Crystal; Space group; System; Theory; Average volume per atom [Å3/atom]; experiment
2H-GaP; -; +2.4% biaxial strain in the (10-10) plane; GFN1-xTB (tight binding); 23.3; unstrained GaP (F-43m): volume = 20.24 Å³/atom (diffraction)
PdPtGe; No. 129; -; SevenNet-0 (machine-learned potential); 16.1; -